[r2SCAN-D4/SMD//B3LYP-D4] reaction HCl + Y(OH)₂(OYCl₂(H₂O))(H₂O) → YCl₃(H₂O) + Y(OH)₃(H₂O) in water, 1 M undissociated species in pure water, implicit solvent only (remark: checked against only a few measurements): free energy of reaction ΔGr (T = 25 °C) = -18.1 kJ/mol
[transition-state theory on HSE06-D3(BJ)//r2SCAN+rVV10] (101) surface of α-cristobalite SiO₂ with a single-silanol density of 4.9 nm⁻², etch step (*O)3Si(CH3) + H2O(g) → (*O)3Si(OH) + CH4(g) (H2O replacing CH3), cell area 1.63 nm² (remark: r2SCAN+rVV10 missed its lab check on barriers): log10(r/s⁻¹) for barrier crossing per vacant site from the gas at 1 Torr and 250 °C = -14.5, log10(r/s⁻¹) for barrier crossing per vacant site from the gas at 1 Torr and 600 °C = -7.9, log₁₀[k(25 °C)/s⁻¹] for reaction from the adsorbed complex = -26.9, log₁₀[k(250 °C)/s⁻¹] for reaction from the adsorbed complex = -10.1, log₁₀[k(600 °C)/s⁻¹] for reaction from the adsorbed complex = -1.2
[a collision-limit estimate on ωB97M-V//PBE0-D3(BJ)] gas-phase reaction BCl2(hmds) → BCl2 + hmds, hmds: bis(trimethylsilyl)amido (remark: not checked against measurements): upper bound on log10(k∞/s⁻¹) at 200 °C = -40.3, upper bound on log10(k∞/s⁻¹) at 300 °C = -29.6, upper bound on log10(k∞/s⁻¹) at 400 °C = -22.1
[HSE06 ΔSCF] HfO₂ on SiO₂/Si(110), Si atom (bonded to 3 Si at 2.33 to 2.36 Å; 0.0 Å from the defect's centre; 0.4 Å into the Si from the Si/SiO2 interface at the channel's upper face) at a Si dangling bond (backed by three Si, a centre of the Pb family) (charge -1; 0.4 Å into the Si from the Si/SiO2 interface at the channel's upper face) in a stack (remark: atoms' shifts narrowly missed their lab check; one small model of the interface; the frozen core made Si's shifts 12% too large in test molecules): Si 2p core-level shift (CLS) referenced to the same atom in the defect-free cell = -1.46 eV
[HSE06] TlMo6Se8 (R-3), r2SCAN structure: ballistic conductance per unit area across the (0001) plane = 0.146 ×10¹⁵ S/m², ballistic conductance per unit area across the (101̄0) plane = 0.149 ×10¹⁵ S/m², ballistic conductance per unit area across the (112̄0) plane = 0.149 ×10¹⁵ S/m², ballistic conductance per unit area across the (101̄1) plane = 0.143 ×10¹⁵ S/m²
[scalar-relativistic r2SCAN] hydrogen–krypton neutral-atom pair in isolation, lowest unrestricted SCF solution located: net number of unpaired spins at a separation of 2 Å = 1, net number of unpaired spins at a separation of 2.2 Å = 1, net number of unpaired spins at a separation of 2.4 Å = 1, net number of unpaired spins at a separation of 2.6 Å = 1
[scalar-relativistic ωB97M-V] an isolated pair of neutral Ge and Hf atoms, lowest electronic state found, relative to the separate atoms (remark: not checked against measurements; lacks spin-orbit coupling, which matters here): energy relative to the separated atoms at R = 1.6 Å = 11.17 eV, energy relative to the separated atoms at R = 1.8 Å = 3.176 eV, energy relative to the separated atoms at R = 2 Å = -0.428 eV, energy relative to the separated atoms at R = 2.2 Å = -1.762 eV
[r2SCAN] an O vacancy with added H near the interface of amorphous SiO2 on amorphous InGaZnO4 (model 2), 3.2 Å into the amorphous InGaZnO4 from interface 1 (remark: one site in one model; a nearby site is lower; a lower state of another sort isn't counted; a lower structure may be missing; the passivant doesn't stay bonded at the defect; includes a wider rearrangement of the stack; an unsure charge correction; not checked against measurements): binding energy relative to interstitial H 5.0 Å into amorphous InGaZnO₄, bound positive, Fermi level at the amorphous InGaZnO₄ valence band edge = 1.75 eV
[PBE0-D3(BJ)/SMD//B3LYP-D4] aqueous cleavage of the Sn-O bond of Sn(OH)3-OZn(OH)(H2O)2 (a cluster model of an oxide of In, Ga, Zn or Sn, such as IGZO or ITO) by HF with H3O⁺, 1 M pre-complexed etchant, +3 explicit H2O, new metal-ligand bond forms first (remark: this method missed its lab check; the metal has fewer neighbors than in many solids, so may react far more easily than its film; the metal may hold too few waters; ωB97M-V's barriers on metals are below measured ones; forms with a further bridge, which can be much lower, were left out): activation free energy at 25 °C (largest rise from the reactants or any earlier minimum) = 31.6 kJ/mol, log10 of the pseudo-first-order Eyring rate constant per bond in s⁻¹ at 25 °C and 1 mol/L preassociated etchant = 7.3
[one-shot HSE06 on r2SCAN+rVV10 orbitals and geometries] a free-standing (111) film of 8 cation layers cut from polar orthorhombic (Pca21) ZrO2, polar axis c, with 1 × (OH⁻ added on the positive face and H⁺ added on the negative face) per 46 Å² cell (remark: not checked against measurements): surface energy γ (mean of both faces, relative to the crystal and free H2O at 0 K) = 0.92 J m-2, ΔE vs. bulk m-phase (P21/c) and free H₂O at 0 K = 226.0 meV per cation, E(parent bulk) − E(monoclinic P21/c bulk) = 62.4 meV per cation, reaction energy relative to the bare film per pair of charges added to the surfaces, with uptake of H₂O (negative if favorable) = -2.307 eV
[r2SCAN with HSE06 band edges] tetragonal BaTiO₃, Rh at the Ti position (remark: the perfect host is probably unstable at 0 K; less sure for a partly filled d or f shell; a charge may not be stable; the host's gap is unsure): (0/+1) charge transition level above the VBM = 1.19 eV, (0/+1) charge transition level below the CBM = 2.11 eV, (-1/0) charge transition level above the VBM = 1.33 eV, (-1/0) charge transition level below the CBM = 1.97 eV
[r2SCAN+rVV10] 5-atom Mo cluster on bare C54-TiSi2(001), most stable 3D or vertical isomer (remark: the thin slab distorts; the surface is metastable, as it has a lower form): r_min(Mo-Mo) within the cluster = 2.42 Å, nearest-neighbor distance to a surface Si atom = 2.42 Å, cluster net charge from Bader analysis = -0.46 e, Hirshfeld-partitioned net spin moment on the supported cluster = 0.0 Bohr magnetons, adhesion energy relative to the free cluster frozen in its supported geometry (positive = bound) = 15.01 eV
[r2SCAN on HSE06 geometries] diamond cubic Si, substitutional Ir, charge 0, spin 1/2, about C3v symmetry, nucleus: Si with 4 Si at 2.35 to 2.36 Å, 6.01 Å from the atom with the most spin, mean of 3 alike (remark: the isotropic part lacks core polarization): ²⁹Si Fermi contact term = -19.1 MHz, anisotropic ²⁹Si hyperfine constant b (A∥ = a + 2b) = -2.17 MHz
[r2SCAN] low-density amorphous InGaZnO₄ (5.53 g/cm³), Zn atom (bonded to 4 O; 3.41 Å from the defect) at interstitial H (charge -1; as H on metal; nearest metals Zn at 1.6 Å, Zn at 1.7 Å, In at 3.2 Å, In at 3.4 Å and Zn at 3.4 Å) (remark: not checked against measurements; a learned potential made the glass; usually not the lowest form at this charge; without the cell's charged background, about 0.2 eV higher per unit of positive charge; with the core hole its sign may differ): Zn 1s XPS binding energy shift (initial-state approximation) referenced to the mean of all Zn sites in the defect-free film = 0.14 eV, defect-induced initial-state shift in the Zn 1s binding energy of the same atom = -0.04 eV
[r2SCAN+rVV10] initially bare Al(110), after adsorbing 4.4 S per nm², 0.90 nm² cell (remark: a rebuilt layer, which a real surface needn't reach): pre-modification mean Bader charge of surface Al that becomes bonded to 1 added S = 0.00 e, final-state mean Bader charge of surface aluminum bonded to 1 added S = 0.42 e, initial mean bond distance to back-bonded Al neighbours, intact bonds, for surface Al that takes up 1 added S = 2.807 Å, mean interatomic distance along intact Al–Al back bonds in the modified surface, for surface Al binding 1 added S = 2.856 Å
[r2SCAN] pyrite-type SiP2 (Pa-3): lattice parameter a = 5.726 Å [experimental value: a = 5.707 Å (298 K, diffraction)]
[B3LYP-D4/C-PCM] first transition state in the aqueous oxidation of the Si-Si bond of Si(OH)3-SiH3 (a cluster model of silicon) by HO2⁻, 1 further explicit water, etchant at 1 mol/L, multistep oxidation; at this point: Si-O forms: Si-Si bond distance (bond to the leaving group) = 2.330 Å, magnitude of the unstable-mode frequency = 72 cm⁻¹, silicon–oxygen separation along the forming bond = 2.390 Å, forming bond–leaving group bond angle = 73 °
[DD-RSH-CAM] wurtzite AlN (P63mc), P on Al's site: (0/+2) charge transition level above the VBM = 4.65 eV, (0/+2) charge transition level below the CBM = 1.75 eV, (-2/0) charge transition level above the VBM = 5.33 eV, (-2/0) charge transition level below the CBM = 1.07 eV
[LDA] (Lu, Nb) co-doped monoclinic ZrO₂ (P21/c) with 12.5% Lu and 12.5% Nb on the cation sites, fully relaxed Zr₂₄Lu₄Nb₄O₆₄ supercell, one special quasi-random structure (remark: not checked against measurements): ε∞ (mean) = 5.44
[RPBE] Zr at the Σ13 (320)[001] symmetric tilt grain boundary in fcc Cu, one solute atom per 0.69 nm² (remark: the same calculation in r2SCAN missed its lab check): segregation energy at the most stable site, relative to a substitutional site in bulk Cu (negative = favorable segregation) = -1.04 eV
[r2SCAN] Si vacancy with added 2 H near the interface of SiO2 on 4H-SiC(11-20), site 2.3 Å into 4H-SiC from slab interface 1 (remark: one site in one model; the defect moves or rebonds away from this site; a broken-symmetry spin state; not checked against measurements): binding energy (positive if bound) relative to 2 separate atoms of interstitial H 6.8 Å into the 4H-SiC (Fermi level at the VBM of 4H-SiC) = 2.57 eV
[r2SCAN on r2SCAN+rVV10 geometries] bare (111)-oriented rhodium surface, F atom (bonded to 3 Rh of the surface; one of 2 alike) of reacted ClF3 (split into Cl (on Rh) and 3 × F (on Rh)), surface coverage 1.01 nm⁻² (remark: other products may be lower): ground-state Bader charge of F = -0.62 e, F Bader charge (core-hole state, incl. hole charge) = -0.04 e, number of electrons gained by the adsorbate on core-hole formation from Bader analysis, which overestimates the charge transfer = 0.46, difference between the highest and lowest initial-state F 1s shifts of like atoms = 0.11 eV
[harmonic transition-state theory on r2SCAN+rVV10//rev-vdW-DF2] dissociation of adsorbed RuCl(CO) into adsorbed Ru(CO) and adsorbed Cl on the Ru/Si-terminated (110) surface of CsCl-type RuSi (remark: the same calculation in rev-vdW-DF2 missed its lab check on barriers): log10 k_fwd (s⁻¹) at 200 °C = 2.2, log10 k_fwd (s⁻¹) at 300 °C = 4.1, log10 k_fwd (s⁻¹) at 400 °C = 5.4, log10 of the reverse rate constant in s⁻¹ at 300 °C, per site at unit coverages = 11.5
[r2SCAN] amorphous In-Ga-Zn oxide (In:Ga:Zn = 1:1:4), O atom (bonded to 1 In and 3 Zn; 2.91 Å from the defect) at interstitial H (charge +1; as a hydroxyl; nearest metals Ga at 2.5 Å, Zn at 2.5 Å, Zn at 2.5 Å, Zn at 2.6 Å and Zn at 2.9 Å) (remark: such values missed their lab check; a learned potential made the glass): ¹⁷O C_Q = 1.54 MHz, quadrupole asymmetry parameter η = 0.85
[PBEsol] oxygen-deficient Al-doped rutile TiO₂ (2 Ti-site Al and 1 O vacancy in 8 f.u.), most stable configuration found, (101)-oriented film coherently strained on SnO₂, P1 symmetry, axes of the ideal rutile cell, monodomain, 0 K, fixed strain (remark: the same calculation in r2SCAN+rVV10 missed its lab check; the cell is polar, so this may be a frozen ferroelectric's response; undoped rutile TiO2 comes out much too soft): lowest principal static dielectric constant = 16.5, middle principal value of the diagonalised static permittivity tensor = 49.1, highest principal value of the static permittivity tensor = 107
[r2SCAN with semicore states] gallium zinc oxide (amorphous, 1 Ga per 2 Zn), O atom (bonded to 2 Ga and 2 Zn at 1.87 to 2.18 Å), pristine, quenched model 2 (remark: such values missed their lab check; a learned potential made the glass): ¹⁷O C_Q = 3.37 MHz
[r2SCAN + T-matrix and Boltzmann transport] 3C-SiC (F4̄3m), W at the C position, q = +4, off-site relaxation to a geometry resembling W_i + neighboring vacancy, w/o free-carrier scattering (remark: this method missed its lab check on dopants that give free carriers; the defect's scattering is probably a little low; may not be converged in the phonon mesh; rough, as it's largely extrapolated to long waves): lattice thermal conductivity at 300 K for a defect concentration of 1 × 10²¹ cm⁻³ = 29.9 W/m·K
[B2GP-PLYP-D3(BJ)//ωB97X-D3(BJ)] reaction MoOClI(g) + e⁻ → MoClI⁻(g) + O(g) (remark: not checked against measurements): minimum energy thermochemically required for the reaction at 0 K = 4.29 eV
[RPBE//r2SCAN+rVV10] (100)-(2×1) Si₀.₅Ge₀.₅ with one H on each dimer atom, etch step (*Si)2(*SiH)GeH + HF(g) → (*Si)(*SiH)GeHF + *SiH (HF breaking the Ge-Si back bond), bonded neighbors of one Ge in the initial state: H (1.54 Å), Si (2.40 Å), Si (2.41 Å), Si (2.44 Å), lateral cell area 1.22 nm² (remark: r2SCAN+rVV10 missed its lab check on barriers; a lower path may exist; one random arrangement of the alloy): ΔE‡ relative to the adsorbed state = 1.77 eV, ETS relative to the separated reactants = 1.81 eV, Ea,rev = 1.25 eV, overall activation barrier (maximum energy increase from any state to a subsequent one) = 1.81 eV
[r2SCAN-D4//PBE0-D3(BJ)] gas-phase reaction Si(NMe2)3(dmp) → Si(NMe2)3 + dmp, dmp: 3-dimethylaminopropyl (remark: not checked against measurements): BDE_298 = 335.7 kJ/mol
[harmonic transition-state theory on r2SCAN+rVV10//rev-vdW-DF2] reaction Al(CH3CH(CH2)CH3)3Cl* → Al(CH3CH(CH2)CH3)2Cl* + CH3CH(CH2)CH3* on Al-terminated γ-TiAl(110) (remark: the same calculation in rev-vdW-DF2 missed its lab check on barriers; only an estimate, as no saddle converged; the slab's lower magnetic state isn't used): log10 k_fwd (s⁻¹) at 200 °C = 8.0, log10 k_fwd (s⁻¹) at 300 °C = 8.9, log10 k_fwd (s⁻¹) at 400 °C = 9.6, log10 of the reverse rate constant in s⁻¹ at 300 °C, per site at unit coverages = 5.1
[rev-vdW-DF2//r2SCAN+rVV10] Cu2O(100) with 5.6 bridging OH per nm² (a model of copper's native oxide), tetrakis(dimethylamido)hafnium adsorbed on a full inhibitor layer of 3-hexyne (bound by hexyne + H* → C6H11*; 2.8 per nm²), 1.43 nm² cell (remark: not checked against measurements): molecular adsorption energy (negative if bound) = -0.49 eV